First-principles data

When Na2AgTlF6 in R3 (at 2.5 GPa) is calculated with DD-RSH-CAM, the calculated min. direct gap is 5.814 eV.

We ran BLYP on Ag5CuAs2S8 in C2 (at 1.5 GPa) and found that its calculated min. direct gap is 0.560 eV.

We ran HSE06 hybrid DFT on Sn2STe in P4/mmm (on the lattice of Pb2STe) and found that its calculated min. direct gap is 0.253 eV.

When scheelite-type lutetium phosphate is calculated with SG4, the calculated min. direct gap is 5.848 eV. When LuPO4 (I41/amd) is measured, the band gap is 8.27 eV (approximate value).

We ran HSE12s on BiInRb2I6 in R3 and found that its calculated min. direct gap is 1.565 eV.

When C18H10F3NO6S4 in P-1 (at 3 GPa) is calculated with HSE06+D3(BJ) (remark: doubtful: the cell isn't fully relaxed), the calculated min. direct gap is 1.754 eV.

When AuAgMg2Se4 in Cmmm is calculated with HSE06 hybrid DFT, the calculated min. direct gap is 1.049 eV.

When In4Ga2Se5S in P3m1 is calculated with DFT-LDA, the calculated min. direct gap is 0.351 eV.

We ran HSE06 hybrid DFT on calcium ferrite-type CaAl2O4 in Pnma (+1.5% biaxial strain in the (001) plane) and found that its calculated min. direct gap is 6.872 eV.

We ran HSE06 hybrid DFT on pyrochlore Zr2Lu2O7 in Fd-3m and found that its calculated min. direct gap is 3.969 eV.

When SiCl3 in R-3 is calculated with HSE06+D3, the calculated min. direct gap is 6.584 eV, the Hill-averaged shear modulus G_H is 2.33 GPa, the Young's modulus (Voigt–Reuss–Hill average) is 5.98 GPa, the elastic tensor component C11 is 9.40 GPa, the elastic tensor component C12 is 2.68 GPa and the elastic tensor component C13 is 1.36 GPa.

We ran SOGGA11 on TeO3 (tellurium trioxide) in P-421c and found that its calculated min. direct gap is 0.712 eV.

When HgPtF6 in R-3 is calculated with DD-RSH-CAM, the calculated min. direct gap is 6.120 eV.

When MgBaAsH in P4/nmm is calculated with PBEsol+D3, the calculated min. direct gap is 1.376 eV.

We ran HSE06 hybrid DFT on Nb6Ti7Li2O30 in P3 (-1.5% uniaxial strain along [1-100]) and found that its calculated min. direct gap is 3.994 eV, its total energy per atom referenced to zero strain is 1.180 meV/atom and its uniaxial stress (+ tensile, − compressive) is -2.488 GPa.

When C18H8B2N4O4 in P-1 (at 3 GPa) is calculated with HSEsol, the calculated min. direct gap is 1.437 eV.

We ran AM05 on GaCuSTe in Cc and found that its calculated min. direct gap is 0.585 eV.

When MgSiN2 (magnesium silicon nitride) in Cm is calculated with HSE06 hybrid DFT, the calculated min. direct gap is 3.813 eV. Measurements on MgSiN2 (Pna21) find a smallest direct gap of 6.35 eV (film, optical transmittance).

We ran HSE06 hybrid DFT on Mg3Nb2O8 in C2/m and found that its calculated min. direct gap is 6.066 eV and its median photon energy of the optical transitions is 9.982 eV.

When C18H10Cl2 in P-1 is calculated with r2SCAN+D3(BJ), the calculated min. direct gap is 1.271 eV.

We ran HSE06 hybrid DFT on WY6O12 in R-3 (at 8 GPa) and found that its calculated min. direct gap is 4.495 eV and its median photon energy of the optical transitions is 10.61 eV.

We ran HSE06 hybrid DFT on Cd2MgCaBa2P2As2 in Cm and found that its calculated min. direct gap is 1.442 eV.

When CdMgCa4P2As2 in Cm is calculated with HSE06 hybrid DFT, the calculated min. direct gap is 2.090 eV.

We ran DFT (PBEsol) on InSc3O6 in R3 (on the lattice of Sc3VO6) and found that its calculated min. direct gap is 4.286 eV.

We ran HSE06+D3(BJ) on CH7N7O4 in Pc (-3% biaxial strain in the (001) plane) and found that its calculated min. direct gap is 3.999 eV, its harmonic average of the effective mass of holes over crystal directions is 4.259 mₑ, its total energy per atom referenced to zero strain is 0.655 meV/atom and its average in-plane stress (σ_xx + σ_yy)/2 (tensile > 0) is -0.400 GPa.

We ran AM05 on CsLaSTe in R3m (-2.4% biaxial strain in the (0001) plane) and found that its calculated min. direct gap is 1.897 eV.

When NbLa3O7 in Cmcm is calculated with MS1, the calculated min. direct gap is 3.547 eV.

We ran r2SCAN meta-GGA on MgAsP in C222 and found that its calculated min. direct gap is 1.370 eV.

When BaHfNb2O8 in P-3m1 is calculated with DD-r2SCANH, the calculated min. direct gap is 7.297 eV.

We ran optB88-vdW on CsAuBr2 in P4/nmm and found that its calculated min. direct gap is 1.010 eV.

We ran HSE06 hybrid DFT on TlAg2RbSe2 in P-3m1 and found that its calculated min. direct gap is 0.925 eV and its harmonic average of the effective mass of holes over crystal directions is 0.573 mₑ.

We ran DFT-LDA on Cd4Se3Te in Cm (-1.2% biaxial strain in the (100) plane) (remark: doubtful: the gap is so narrow that the bands may be crossed or inverted) and found that its calculated min. direct gap is 0.063 eV.